DFT results

orthorhombic CdMgO₄Zn₂ (Amm2), (010) face, 11.8 Å film
functional: PBE+D3
remark: doubtful: it includes the strain energy of another functional's geometry
surface energy per unit area: 2.43 J/m²

orthorhombic Ge₂SSe (Pmc2₁), nanosheet, 3 layers
functional: LDA
remark: doubtful
E_vac − E_CBM: 3.72 eV

BaSrHfTiO6 (F-43m)
functional: GGA-PBEsol
remark: doubtful
m_h* (harmonic average over directions): 1.188 m_0

Cu2InAlO4 (Pnnm)
functional: r²SCAN
electron band mass: 0.55 m_0

rhombohedral MgSeSrTe (R3m), (11-20) face, 6.5 Å film
functional: HSE06
VBM depth below vacuum: 4.79 eV

tetragonal AlRe₂ (I4/mmm)
functional: GGA-PBEsol
lattice parameter along the a axis: 2.966 Å
c lattice constant: 9.616 Å
experiment: a = 2.98, c = 9.58 Å (powder)

rhombohedral GaInPSb (R3m), (11-20) face, 4.2 Å film
functional: HSE06+D3(BJ)
calculated band gap E_g: 2.11 eV

WSeTe, neutral Se vacancy in a sheet, 36-atom cell
functional: HSE06@PBE
remark: doubtful
E_vac − E_CBM: 3.81 eV